ordered In0.5Ga0.5N (space group No. 160) / DFT (PBE) (remark: doubtful: the gap is so narrow that the bands may be crossed or inverted) / calculated E_gap 0.09 eV; vs observed: In0.5Ga0.5N (alloy, wurtzite, P63mc): band gap = 1.75 eV (film, 295 K, optical absorption)